According to PBEsol, hexagonal Li<sub>2</sub>NaRbSe<sub>4</sub> in P-6m2 (periodic 3/3 multilayer) has a volume of 25.1 Å³/atom.
At the PET-OMat-S (machine-learned potential) level, cubic AlHf<sub>6</sub>Sn in Pm-3 shows a volume of 21.2 Å³/atom.
According to GFN1-xTB (tight binding), trigonal AlAs<sub>2</sub>Ga in P3m1 (periodic 2/2 multilayer) has a volume of 22.8 Å³/atom.
At the r2SCAN level, Zn6SSe5 in Cm shows a volume of 22.2 Å³/atom.
According to PBE+D3(BJ), SiS2-type BeBr<sub>2</sub> has a volume of 26.3 Å³/atom. Experimentally, it has a volume of 26.77 Å³/atom (diffraction).
At the PBE level, orthorhombic GeSiSn in Pmma (periodic 1/1 multilayer) shows a volume of 26.3 Å³/atom.
According to LDA, monoclinic MoSSe<sub>2</sub>TeTi in Pm (periodic 2/2 multilayer) has a volume of 20.8 Å³/atom.
According to SevenNet-l3i5 (machine-learned potential), orthorhombic PRu<sub>2</sub>Si in Pmc2<sub>1</sub> has a volume of 13.7 Å³/atom.